BaSrTiHfO₆ in I-4, +1% biaxial strain in the (110) plane by DFT (LDA) -> calculated bandgap energy 2.45 eV
LiCaPb₂ in F-43m by DFT-r2SCAN (remark: doubtful: it includes the strain energy of another functional's geometry) -> enthalpy of formation -0.28 eV per atom
Th₃Si₂ in P4/mbm, +1% biaxial strain in the (100) plane by DFT-r2SCAN (remark: without LO-TO splitting) -> maximum zone-center phonon frequency (no LO-TO splitting) 318 cm⁻¹
Bi₃Fe₂NiO₉ in C2/m by PBE+U -> cell volume per atom 12.6 Å³/atom
CaTiO₂Te in P3m1 by DFT-PBE -> cell volume per atom 16.8 Å³/atom
Zr₂GeSiO₈ in I-4, +3% biaxial strain in the (110) plane by PET-OMat-S (machine-learned potential) -> cell volume per atom 10.8 Å³/atom
Cs₂SnF₆ (cesium hexafluorostannate(IV)) in Fm-3m by DFT-PBEsol -> Poisson's ratio (Voigt–Reuss–Hill average) 0.326, polycrystalline longitudinal sound velocity 2.609 km/s, transverse acoustic velocity vT in polycrystalline form 1.325 km/s, elastic-constant Debye temperature TD 162.5 K
Ag3Cu3Al2 in R-3m by MACE-MPA-0 (machine-learned potential) -> cell volume per atom 14.9 Å³/atom
CaCrO₄ (calcium chromate(VI)) in I4₁/amd, +1.5% biaxial strain in the (001) plane by DFT-PBE -> cell volume per atom 14.5 Å³/atom; vs measured: unstrained CaCrO4 (I41/amd): volume = 13.89 Å³/atom (diffraction)
Mg2Zn3O5 in R3m by SevenNet-0 (machine-learned potential) -> shear modulus (VRH average) 41.48 GPa, Young's modulus (Voigt–Reuss–Hill average) 111.8 GPa, elastic stiffness coefficient c11 198.2 GPa, elastic stiffness coefficient c12 94.02 GPa, elastic stiffness coefficient c13 77.28 GPa, elastic stiffness coefficient c33 210.7 GPa
γ-indium(II) selenide, +1.5% uniaxial strain along [11-20] by PET-MAD-S 1.6+D3(BJ) (machine-learned potential) (remark: without LO-TO splitting) -> maximum zone-center phonon frequency (no LO-TO splitting) 231 cm⁻¹; vs measured: unstrained InSe (gamma (layered), R3m): highest zone-centre phonon = 227 cm⁻¹ (Raman)
NiAs-type CrSb in P63/mmc, +2% uniaxial strain along [11-20] by DFT-PBE -> c 5.856 Å, ρ_calc 6.952 g/cc, avg. NN distance rNN 2.749 Å, minimum first-shell distance around Cr 2.749 Å, d_max from Cr to its first coordination shell 2.928 Å, strain averaged over the two transverse directions -0.608 %; vs measured: unstrained CrSb (NiAs-type hexagonal, P63/mmc): c = 5.46 Å (quoted experimental cell parameter); unstrained CrSb (hexagonal, P63/mmc): density = 7.11 g/cm³ (298 K)